Calculated properties

| Compound | Symmetry | Functional | Mean atomic volume [Å³ per atom] | expt. |
|---|---|---|---|---|
| Si11As4 | F-43m, #216 | r2SCANh | 20.9 | - |
| La3Ni3Si7 | Amm2 | DFT (r2SCAN) | 17.6 | - |
| LiInSn2 | P4/mmm, #123 | DFT (r2SCAN) | 24.1 | - |
| YC | Cm, #8 | DFT (r2SCAN) | 18.7 | - |
| BeGa2GeN4 | I-4, #82 | DFT (r2SCAN) | 10.2 | - |
| CaO2 | C2/c, #15 | DFT (r2SCAN) | 12.3 | - |
| K2Cd17 | R-3m | DFT (PBEsol) | 23.2 | - |
| SiP | I4/m, #87 | DFT (r2SCAN) | 21.2 | SiP (Cmc21): volume = 20.64 Å³/atom (293 K, diffraction) |
| Ba3ScN3 | C2/m, #12 | DFT (r2SCAN) | 21.5 | - |
| Cs2K2PdPtC4 | P41212, #92 | DFT (r2SCAN) | 26.5 | - |
| LiGaGe2Si5As2 | P3m1, #156 | r2SCAN+rVV10 | 21.3 | - |
| Ac3ThBi4 | Pm-3m | DFT (r2SCAN) | 38.9 | - |
| Ho3Tm2S6 | C2/m, #12 | DFT (r2SCAN) | 21.9 | - |
| Cs2MnZrNb2O6F6 | C2/m, #12 | r2SCAN+U+rVV10 | 16.8 | - |
| Cu4Se3S | P3m1, #156 | r2SCAN+rVV10 | 18.9 | - |
| Ti3In | Pm-3n, #223 | DFT (r2SCAN) | 18.1 | - |
| TiC2 | C2/c, #15 | DFT (r2SCAN) | 10.0 | - |
| In7AlO12 | I41/acd | DFT (r2SCAN) | 12.8 | - |
| YTc5Si | Amm2, #38 | DFT (r2SCAN) | 16.8 | - |
| Ba6SnNb4O18 | R-3m | DFT (r2SCAN) | 14.3 | - |
| C20H56Br | Pm, #6 | r2SCAN+rVV10 | 9.5 | - |
| BaZrSb2O6 | P-3m1, #164 | r2SCANh | 20.9 | - |
| GaSbI | Pnna, #52 | HSE06+D3 | 32.4 | - |
| Li3MgHf12N16 | C2/m, #12 | DFT (r2SCAN) | 11.1 | - |
| DyCoZn2 | R-3m, #166 | DFT (r2SCAN) | 17.0 | - |
| LuPtSn | P-62m, #189 | DFT (r2SCAN) | 20.8 | - |
| NbSbO5 | Cmcm, #63 | hybrid DFT (HSE06) | 13.6 | - |
| MgMoO4 | P21/c, #14 | r2SCAN+U | 16.1 | MgMoO4 (C2/m): volume = 13.23 Å³/atom (293 K, diffraction) |
| LuPb3 | Pm-3m | DFT (r2SCAN) | 28.1 | - |
| PbSe2 | Pa-3, #205 | r2SCAN+rVV10 | 30.8 | - |
| HfW2N4 | Pbcn | DFT (r2SCAN) | 11.2 | - |
| TlTaO3 | Fd-3m, #227 | DFT (r2SCAN) | 15.2 | - |